Lattice constant a: calculated and measured

### MgCoGe (P4/nmm)
| source | value | notes |
|---|---|---|
| DFT-r2SCAN | 3.855 Å | calculated |
| DFT-PBEsol | 3.842 Å | calculated |
| measured | 3.896 Å | X-ray diffraction |

### CaCd2P2 (P-3m1)
| source | value | notes |
|---|---|---|
| DFT-r2SCAN | 4.291 Å | calculated |
| DFT-PBEsol | 4.252 Å | calculated |
| DFT-PBE | 4.316 Å | calculated |
| measured | 4.277 Å | CaAl2Si2 type, X-ray diffraction |

### AlB2-type DyGa2
| source | value | notes |
|---|---|---|
| DFT-PBE | 4.254 Å | calculated |
| measured | 4.201 Å | AlB2 type, X-ray diffraction |

### DyBi2O4I (P4/mmm)
| source | value | notes |
|---|---|---|
| DFT-PBE | 3.951 Å | calculated |
| measured | 3.906 Å | diffraction |

### KCdN3O6 (R3)
| source | value | notes |
|---|---|---|
| DFT-PBEsol | 7.6 Å | calculated |
| DFT-HSE06 | 7.673 Å | calculated |
| DFT-r2SCAN | 7.583 Å | calculated |
| measured | 7.589 Å | 295 K, X-ray powder diffraction |
| measured | 7.59 Å | powder X-ray diffraction |

### BaB6 (Pm-3m)
| source | value | notes |
|---|---|---|
| DFT-PBEsol | 4.246 Å | calculated |
| r2SCAN+D3 | 4.253 Å | calculated |
| DFT-r2SCAN | 4.268 Å | calculated |
| DFT-PBE | 4.269 Å | calculated |
| rev-vdW-DF2 | 4.255 Å | calculated |
| measured | 4.262 Å | cubic |
| measured | 4.268 Å | cubic hexaboride |
| measured | 4.28 Å | CaB6 type, X-ray diffraction |
| measured | 4.252 Å | cubic |

### NbRh (P4/mmm)
| source | value | notes |
|---|---|---|
| DFT-r2SCAN | 2.852 Å | calculated |
| DFT-PBE | 2.863 Å | calculated |
| DFT-PBEsol | 2.831 Å | calculated |
| measured | 2.842 Å | diffraction |

### rutile PtO2
| source | value | notes |
|---|---|---|
| DFT-PBEsol | 4.518 Å | calculated |
| DFT-r2SCAN | 4.546 Å | calculated |
| measured | 4.485 Å | powder |

### SrZn2P2 (P-3m1)
| source | value | notes |
|---|---|---|
| DFT-r2SCAN | 4.081 Å | calculated |
| DFT-HSE06 | 4.101 Å | calculated |
| DFT-PBEsol | 4.048 Å | calculated |
| measured | 4.1 Å | powder, Guinier X-ray diffraction |

### BaCuP (P63/mmc)
| source | value | notes |
|---|---|---|
| DFT-PBE | 4.216 Å | calculated |
| DFT (LDA) | 4.09 Å | calculated |
| DFT-r2SCAN | 4.192 Å | calculated |
| DFT-PBEsol | 4.122 Å | calculated |
| measured | 4.239 Å | X-ray diffraction |

### EuNi9Ge4 (I4/mcm)
| source | value | notes |
|---|---|---|
| PBE+U | 7.972 Å | calculated |
| measured | 7.957 Å | CeNi8.5Si4.5 type |

### PbTaSe2 (P-6m2)
| source | value | notes |
|---|---|---|
| DFT-PBEsol | 3.422 Å | calculated |
| DFT-HSE06 | 3.45 Å | calculated |
| PBE0 | 3.447 Å | calculated |
| DFT (LDA) | 3.395 Å | calculated |
| DFT-PBE | 3.481 Å | calculated |
| measured | 3.45 Å | alpha phase, hexagonal, X-ray diffraction |
| measured | 3.447 Å | 295 K, powder X-ray diffraction |
| measured | 3.44 Å | diffraction |